DFT results

Ba1 C2 Cd1 O6 [R$\bar{3}$c]
functional: r2SCAN
ion-clamped dielectric constant (r²SCAN): 2.83

Li3Sc(BO3)2 [P21/c]
functional: r2SCAN
ion-clamped dielectric constant (r²SCAN): 2.97

rock-salt potassium fluoride
functional: r2SCAN
ion-clamped dielectric constant (r²SCAN): 1.95
experiment: electronic permittivity 1.85

barium calcium carbonate (BaCa(CO$_3$)$_2$) [R$\bar{3}$c]
functional: r2SCAN
ion-clamped dielectric constant (r²SCAN): 2.64

zabuyelite (Li2CO3) [C2/c]
functional: r2SCAN
ion-clamped dielectric constant (r²SCAN): 2.31

rubidium cyanate (RbOCN) [R3m]
functional: r2SCAN
ion-clamped dielectric constant (r²SCAN): 1.99

Cd2 F13 Li1 Te2 [P1]
functional: r2SCAN
ion-clamped dielectric constant (r²SCAN): 2.43

RbK2Ag3As2 [R-3m]
functional: r2SCAN
ion-clamped dielectric constant (r²SCAN): 7.30

Ge1 O5 P1 Rb1 [Pna2$_1$]
functional: r2SCAN
ion-clamped dielectric constant (r²SCAN): 2.89

Be1 Ge1 O8 V2 [P$\bar{4}$]
functional: r2SCAN
ion-clamped dielectric constant (r²SCAN): 2.88

NaAlO2 [P41212]
functional: r2SCAN
ion-clamped dielectric constant (r²SCAN): 2.48

Ca2AuO2Cl [R-3m]
functional: r2SCAN
ion-clamped dielectric constant (r²SCAN): 3.93

Ca2 Cl3 F1 [P4$_2$/mcm]
functional: r2SCAN
ion-clamped dielectric constant (r²SCAN): 2.85

IrSCl3 [C2]
functional: r2SCAN
ion-clamped dielectric constant (r²SCAN): 4.47

cesium hexafluorosilicate (Cs$_2$SiF$_6$) [P6$_3$mc]
functional: r2SCAN
ion-clamped dielectric constant (r²SCAN): 2.05

Hf1 Li2 O6 Te1 [R3]
functional: r2SCAN
ion-clamped dielectric constant (r²SCAN): 3.86

rubidium protactinium fluoride RbPaF$_6$ [Cmme]
functional: r2SCAN
ion-clamped dielectric constant (r²SCAN): 2.23

lithium thioindate (LiInS$_2$) [Cm]
functional: r2SCAN
ion-clamped dielectric constant (r²SCAN): 4.67

calcium copper sulfide CaCu$_2$S$_2$ [P$\bar{3}$m1]
functional: r2SCAN
ion-clamped dielectric constant (r²SCAN): 7.40

Be1 C1 N2 [Cm]
functional: r2SCAN
ion-clamped dielectric constant (r²SCAN): 3.53

LiCoO2 [Fd-3m]
functional: r2SCAN
ion-clamped dielectric constant (r²SCAN): 6.10

lithium zinc silicate (Li$_2$ZnSiO$_4$) [Pc]
functional: r2SCAN
ion-clamped dielectric constant (r²SCAN): 2.84

Sn3O4 [P21/c]
functional: r2SCAN
ion-clamped dielectric constant (r²SCAN): 5.62

strontium mercury hafnium oxide SrHgHf$_2$O$_6$ [R32]
functional: r2SCAN
ion-clamped dielectric constant (r²SCAN): 4.86